First-principles data

- YAlN2 (space group R-3m): GGA-PBE reciprocal of the direction-averaged inverse hole effective mass 0.443 m₀
- BiTaCl8 (space group P2): HSE06@PBE calculated electronic band gap 3.47 eV
- Be2BiI (space group P3m1): LDA volume 25.0 Å3/atom
- SnO2 (tin dioxide) (space group Fddd): HSE06@PBE calculated electronic band gap 3.72 eV [measured: SnO2 (rutile, P42/mnm): band gap = 3.8 eV (powder, UV-vis-NIR diffuse reflectance)]
- IrCuAl4 (space group P4/mmm): MS2 calculated electronic band gap 0.00 eV
- InGa4N5 (space group R3m): PET-OMat-S (machine-learned potential) min. optical phonon freq. at Γ (imag. as negative) 70.11 cm^-1
- WVS2Se2 (space group P3m1), (0001) biaxial strain, ε_∥ = +2%, ε_⊥ = 0: PBE+rVV10L electronic DOS in a window of about ±0.2 eV centered on the Fermi energy 0.255 states/eV per atom, spin polarisation in the vicinity of the Fermi level -54.92 %, maximum atom-resolved spin moment 0.792 μ_B
- AlBN2 (space group P3m1): rev-vdW-DF2 reciprocal of the direction-averaged inverse hole effective mass 0.940 m₀
- RbSn2PCl6 (space group P4/mmm), biaxially strained by +1.2% in the (100) plane: MACE-MPA-0 (machine-learned potential) volume 33.2 Å3/atom
- HfSnS2Se2 (space group P3m1), (0001) biaxial strain, ε_∥ = +2%, ε_⊥ = 0: rev-vdW-DF2 E(ε) − E(0) 8.143 meV/atom, mean in-plane normal stress in the tension-positive convention 2.673 GPa
- TlGaSeTe (space group P-3m1): LDA electronic DOS in a window of about ±0.2 eV centered on the Fermi energy 0.117 states/eV per atom
- Bi (bismuth) (space group I4_1/amd): GGA-PBE electronic DOS in a window of about ±0.2 eV centered on the Fermi energy 0.564 states/eV per atom, ⟨v_F⟩ 14.00 10⁵ m/s